First-principles data

trigonal Al6N5P (P3m1), -1% biaxial strain in the (0001) plane | PET-MAD-S 1.6 (machine-learned potential) | atomic volume 11.5 Å³ per atom
H2PbCr2As2O10 (C2/m) | PBE | atomic volume 11.8 Å³ per atom
monoclinic GeN4Si2 (Pm), at 10 GPa | PBEsol | atomic volume 10.6 Å³ per atom
cubic lead selenide (Fm-3m), at 4 GPa | r²SCAN | atomic volume 27.6 Å³ per atom [experiment: PbSe (Fm-3m) at ambient pressure: volume 28.67 Å³/atom (298 K, diffraction)]
orthorhombic ordered W0.5Mo0.5O3 (Amm2) | CHGNet 0.3.0 (machine-learned potential) | atomic volume 14.6 Å³ per atom
platinum | optB88-vdW | atomic volume 15.8 Å³ per atom [experiment: volume 15.08 Å³/atom (diffraction)]
4H-cadmium iodide | rVV10 | atomic volume 36.5 Å³ per atom [experiment: CdI2 (P3m1): volume 35.47 Å³/atom (diffraction)]
In3Ga4AlSe8 (P3m1), +2% uniaxial strain along [1-100] | PBE+D3(BJ) | atomic volume 26.5 Å³ per atom
Sr2BN2Br (R-3m), -1% biaxial strain in the (0001) plane | PET-OMat-S (machine-learned potential) | atomic volume 21.9 Å³ per atom
monoclinic MoReS4 (Cm) | optB88-vdW | atomic volume 18.2 Å³ per atom
hexagonal ordered InSe0.5S0.5 (P-6m2), P-6m2 order with 33% unlike pairs | PET-OMat-S+D3(BJ) (machine-learned potential) | atomic volume 27.9 Å³ per atom
hcp copper, at 9 GPa | PBE | atomic volume 11.3 Å³ per atom [experiment: Cu (Fm-3m) at ambient pressure: volume 11.81 Å³/atom (diffraction)]
filled skutterudite CeFe4P12 | LDA | atomic volume 13.3 Å³ per atom
orthorhombic zirconium monosilicide (Cmmm) | PBE | atomic volume 18.2 Å³ per atom [experiment: ZrSi (Cmcm): volume 17.49 Å³/atom (diffraction)]
orthorhombic ordered PbS0.5Se0.5 (Pmm2), +0.5% uniaxial strain along [010] | PET-OMAD-S (machine-learned potential) | atomic volume 27.2 Å³ per atom
rhombohedral ordered Ga0.5Sc0.5N (R-3m) | PBE | atomic volume 10.7 Å³ per atom
Mn3FeNi12 (P4/mmm), +4.5% biaxial strain in the (001) plane | MEAM (force field) | atomic volume 11.7 Å³ per atom
Cs2GeI6 (Fm-3m), -2.4% uniaxial strain along [110] | SevenNet-0 (machine-learned potential) | atomic volume 45.1 Å³ per atom
hexagonal Co3GeSi2Ti3 (P-62m), -0.8% biaxial strain in the (0001) plane | MACE-MPA-0 (machine-learned potential) | atomic volume 13.2 Å³ per atom
PtNi3Si2 (P-3m1) | PBE | atomic volume 11.9 Å³ per atom
orthorhombic CN3Ti8 (C222), +1.2% biaxial strain in the (001) plane | PET-MAD-S 1.6 (machine-learned potential) | atomic volume 12.9 Å³ per atom
CdI2-type cobalt(II) bromide, no spin | LDA | atomic volume 18.9 Å³ per atom
trigonal tin dioxide (P3_221) | MACE-MPA-0+D3(BJ) (machine-learned potential) | atomic volume 15.8 Å³ per atom [experiment: SnO2 (P42/mnm): volume 11.92 Å³/atom (diffraction)]
monoclinic Ge7Hf3Si4 (Cm) | PET-OMat-S (machine-learned potential) | atomic volume 19.3 Å³ per atom
monoclinic AsNb3P2 (Cm), +1% biaxial strain in the (010) plane | PET-MAD-S 1.6 (machine-learned potential) | atomic volume 16.7 Å³ per atom
monoclinic ordered Hf0.5Ti0.5N (C2/m) | r²SCAN | atomic volume 10.6 Å³ per atom
B2 lanthanum monotelluride | LDA | atomic volume 29.0 Å³ per atom [experiment: LaTe (Fm-3m): volume 33.32 Å³/atom (diffraction)]
monoclinic Hf2O8SiZr (Cm) | PBE | atomic volume 13.0 Å³ per atom
BCT-zinc oxide, +1% uniaxial strain along [001] | RPBE | atomic volume 13.5 Å³ per atom [experiment: unstrained ZnO (P63mc): volume 11.90 Å³/atom (293 K, diffraction)]
hexagonal Al5Au4Cu (P-6m2) | LDA | atomic volume 15.6 Å³ per atom
aluminum nitride, -0.8% biaxial strain in the (0001) plane | LDA | atomic volume 10.2 Å³ per atom [experiment: unstrained AlN (P63mc): volume 10.43 Å³/atom (diffraction)]
orthorhombic C3NbTa2 (Immm) | SevenNet-0 (machine-learned potential) | atomic volume 11.3 Å³ per atom